Simulation summary

CoNiSe2 (P-3m1), at 2.5 GPa; r²SCAN; average DOS within approximately ±0.2 eV of the Fermi level: 0.751 states/eV per atom; mean Fermi speed: 3.463 10⁵ m/s
CsSnBr2I (Amm2), +2% uniaxial strain along [001], other dimensions held; PBE+D3(BJ); calculated smallest valence-to-conduction band gap at the same k-point: 0.433 eV [experiment: unstrained CsSnBr2I (alloy, Pm-3m): band gap 1.65 eV (optical absorption onset)]
Ni5Al3 (Cmmm); MACE-MPA-0 (machine-learned potential); V/N: 11.7 Å³/atom
Cd3SSe2 (P-3m1); GGA-PBEsol; density ρ: 6.780 g cm⁻³; average nearest-neighbor distance: 2.770 Å; cell length a: 3.931 Å; unit-cell edge length c: 9.649 Å; average Cd-site bond length (6 nearest neighbors): 2.782 Å
titanium(III) nitride; r2SCAN+rVV10; average DOS within approximately ±0.2 eV of the Fermi level: 0.405 states/eV per atom; mean Fermi speed: 7.339 10⁵ m/s
Mg2CdZnO4 (C2/m), -1% biaxial strain in the (100) plane; GGA-PBEsol; cell length a: 10.81 Å; b-axis lattice constant: 6.143 Å; unit-cell edge length c: 7.499 Å; density ρ: 5.812 g cm⁻³; average nearest-neighbor distance: 2.139 Å; shortest Mg nearest-neighbour distance: 2.152 Å
TaSiC2 (Pmm2); GGA-PBEsol; cell length a: 2.585 Å; b-axis lattice constant: 2.873 Å; unit-cell edge length c: 6.164 Å; density ρ: 8.451 g cm⁻³; average nearest-neighbor distance: 1.814 Å
LiAgCl2 (P4/mmm); LDA+SOC; electron effective mass m*: 0.29 mₑ
Hf2AlC MAX phase; rev-vdW-DF2; average DOS within approximately ±0.2 eV of the Fermi level: 0.286 states/eV per atom
TaNbMo2Se8, sheet, +1.5% uniaxial strain in its plane, at right angles to a shortest lattice vector; DFT-LDA; workfunction: 5.74 eV
Ca4Sc2Mn2O11 (P4/mmm); GGA-PBE (remark: not the ground state); V/N: 12.2 Å³/atom
Sn4S2TeSe (Pm), at 1.5 GPa; HSE; calculated smallest valence-to-conduction band gap at the same k-point: 0.987 eV
Pb2Zn2SeSTe2 (P3m1); GGA-PBEsol; calculated smallest valence-to-conduction band gap at the same k-point: 1.254 eV
Pd3Mg3Al2 (Pmm2); r²SCAN (remark: doubtful: it includes the strain energy of another functional's geometry); ΔHf: -0.48 eV atom⁻¹
Mg3ZnO4 (Pm-3m); MACE-MPA-0+D3(BJ) (machine-learned potential); ΔHf: -2.61 eV atom⁻¹
GeBiInTe4, nanosheet, +0.5% biaxial strain in its plane; DFT-LDA (remark: doubtful); VBM depth below vacuum: 5.22 eV